WC predicts that a neutral missing Ba atom (14-fold site) in Ba3 Mg4 Sr1 in P4/mmm, no. 123 (32 atoms per supercell) has a density of states within about 0.4 eV of the Fermi energy of 0.931 states/eV per atom.
PET-OMat-S (machine-learned potential) predicts that B8 Nb1 Sr2 Ti1 in Immm, no. 71 has a transverse acoustic velocity v_T in polycrystalline form of 5.856 km s⁻¹ and a θ_D from elastic constants of 856.4 K.
DFT (r2SCAN) predicts that Ta incorporated on the Nb sublattice in N4 Nb1 Zr3 in R-3m, no. 166 (1/4 substitution) has an energy of substitution of 0.12 eV.
SOGGA11 gives As1 La6 Sb2 Te3 in P-1, no. 2 a density of states within about 0.4 eV of the Fermi energy of 0.445 states/eV per atom.
DFT-PBEsol predicts that Ti8Co6PdPt in P2/m (remark: doubtful) has a formation energy of -0.45 eV/atom.
hybrid DFT (HSE06) gives Ni incorporated on the Cu sublattice (site 1 of 2) in luzonite Cu3AsS4 (1/15 substitution) an energy of substitution of 0.77 eV.
r2SCAN+D3(BJ) predicts that Lu incorporated on the Ag sublattice in silver tetracyanoborate in P-43m, no. 215 (1/4 substitution) (remark: doubtful: differences from other cells or methods may come from unequal k-meshes, smearings or other settings) has a largest single-site spin moment (m_max) of 0.214 Bohr magnetons.
HSE06+D3(BJ) predicts that a sheet of Ti2SiAsTe2 in P-4m2 (3 layers) has a computed electronic band gap of 0.00 eV.
DFT (r2SCAN) gives a neutral missing As atom (site 2 of 3) in Al4 As3 Ga2 Sb3 in Pm, no. 6 (24 atoms per supercell) (remark: doubtful) a net spin magnetisation per cell of 0.333 Bohr magnetons and a largest single-site spin moment (m_max) of 0.044 Bohr magnetons.
hybrid DFT (HSE06) gives the (11-20) As3 In5 N1 Sb1 surface in R3m, no. 160 (8.4 Å thick layer) a computed electronic band gap of 0.98 eV.
DFT (r2SCAN) predicts that a (010) thin film of silver aluminium telluride (approximately 9 Å thick, {110} in cubic notation, with selenium replacing the outermost tellurium) has a computed electronic band gap of 1.47 eV.
DFT (r2SCAN) gives the (110) Al1 Co1 Mn1 Pt1 surface in F-43m, no. 216 (6.3 Å thick layer) a WF of 4.70 eV.
r2SCAN+D3(BJ) predicts that a two-dimensional (2D) nanosheet of Bi3 S4 Sb3 Te5 in P1, no. 1 (1-layer slab) has a cleaving energy of 0.31 J/m2.
DFT (r2SCAN) predicts that Ni incorporated on the Ir sublattice (site 1 of 2) in B4 Ir4 Rh1 Y2 in Fmmm, no. 69 (1/12 substitution) has an a of 5.436 Å, a lattice parameter b of 9.715 Å, a c-axis lattice parameter of 11.34 Å, an average distance from the dopant site to its 4 nearest neighbors of 2.181 Å and a volume change per atom of -0.703 %.
hybrid DFT (HSE06) predicts that C incorporated on the B sublattice in B2 Ir2 Sr1 in Fddd, no. 70 (1/12 substitution) has an energy of substitution of 1.74 eV.
DFT (r2SCAN) gives Ag1 In2 Mn1 S1 Se3 in Cm, no. 8 (remark: doubtful: it includes the strain energy of another functional's geometry) a formation energy of -0.58 eV/atom.
optPBE-vdW predicts that D024 TiPd3 in P63/mmc has a density of states within about 0.4 eV of the Fermi energy of 0.561 states/eV per atom.
In experiments on undoped SnS2 (4-layer polytype, P63mc), the band gap is 2.22 eV (optical absorption). rVV10+SOC gives Ca incorporated on the Sn sublattice in 4H-tin(IV) sulfide (1/8 substitution) a computed largest energy gap near the Fermi level of 0.434 eV and a computed HOMO-LUMO gap of 0.000 eV.
r2SCAN+D3(BJ) predicts that a sheet of TaPdTe5 in Cmcm (1 layer) has a cleaving energy of 0.41 J/m2.
DFT (r2SCAN) predicts that the (110) surface of CoPdZn2 in P4/mmm (8.2 Å film) has a surface formation energy of 1.31 J/m2.
DFT (LDA) gives the (001) Ir1 Ni1 surface in I4_1/amd, no. 141 (5.6 Å thick layer) a density of states within about 0.2 eV of the Fermi energy of 1.857 states/eV per atom.
MACE-MPA-0 (machine-learned potential) gives Cu incorporated on the Co sublattice in Co1 Mn2 Zn1 in P4mm, no. 99 (1/8 substitution) an energy of substitution of 0.26 eV.
DFT (r2SCAN) predicts that Re substituting for Ni in B2 NiAl in Pm-3m (1 in 16) has an a of 2.879 Å, an average distance from the dopant site to its 8 nearest neighbors of 2.538 Å and a volume change per atom of 1.683 %.
DFT (r2SCAN) gives Ag1 Au1 Ba4 N2 Rh2 in I4/mmm, no. 139 a transverse acoustic velocity v_T in polycrystalline form of 2.001 km s⁻¹ and a θ_D from elastic constants of 227.2 K.
DFT-PBEsol predicts that Mo1 Ni2 in P6/mmm, no. 191 has an a of 4.049 Å and a c-axis lattice parameter of 2.504 Å.
vdW-DF3-opt2 gives Al4 Ir1 Rh1 in C2/m, no. 12 a density of states within about 0.2 eV of the Fermi energy of 0.223 states/eV per atom.
HISS predicts that the (11-20) As1 Ga1 In1 N1 surface in R3m, no. 160 (9.3 Å thick layer) (remark: doubtful: it includes the strain energy of another functional's geometry) has a surface formation energy of 0.15 J/m2.
DD-PBE0 predicts that a neutral missing H atom in H6 Pd1 Rb2 in Fm-3m, no. 225 (36 atoms per supercell) has a computed HOMO-LUMO gap of 3.534 eV, a net spin magnetisation per cell of 1 Bohr magnetons and a largest single-site spin moment (m_max) of 0.226 Bohr magnetons.
DFT-PBEsol predicts that the (100) Al2 Ba1 Mg1 Si1 surface in Imm2, no. 44 (9.0 Å thick layer) has a density of states within about 0.2 eV of the Fermi energy of 0.306 states/eV per atom.
DFT (r2SCAN) predicts that the (0001) Ir2 Rh1 surface in P-3m1, no. 164 (13.2 Å thick layer) has a WF of 5.53 eV.
DFT (r2SCAN) predicts that a neutral missing C atom (site 6 of 8) in C8 Si5 Ti3 in Pm, no. 6 (32 atoms per supercell) (remark: doubtful: the moment doesn't fit the electron count, so bands are partly filled on this k-mesh) has a net spin magnetisation per cell of 1.25 Bohr magnetons and a largest single-site spin moment (m_max) of 0.209 Bohr magnetons.
MACE-MPA-0 (machine-learned potential) gives a neutral missing Rb atom in C15 RbBi2 (24-atom simulation cell, Bi-rich chemical potentials) an energy of formation of 0.38 eV.